Calculated properties

Crystal, Symmetry, System, lab value, Functional, Volume [A^3/atom]
BiMn2Cl, "P3m1, #156", at a pressure of 3 GPa, -, PBE, 22
Sn2CTe6, "C222, #21", at a pressure of 3 GPa, -, PBE, 39
ZrHf3O8, "Pmm2, #25", at a pressure of 2 GPa, -, MACE-MPA-0+D3(BJ) (machine-learned potential), 11
WTaO4, "I-4m2, #119", -, -, MS2, 11
GdVO4, I41/amd, -1% biaxial strain in the (110) plane, "unstrained GdVO4 (I41/amd): volume = 13.86 Å³/atom (293 K, diffraction)", PBE, 14
Ga8PAs6Sb, "Pmm2, #25", (001) plane strained biaxially by +2%, -, GFN1-xTB (tight binding), 25
Hf2Ti3N5, I4/mmm, -, -, PBEsol, 10
ZnCdO2, "P3m1, #156", (0001) plane strained biaxially by +1%, -, MACE-MPA-0+D3(BJ) (machine-learned potential), 14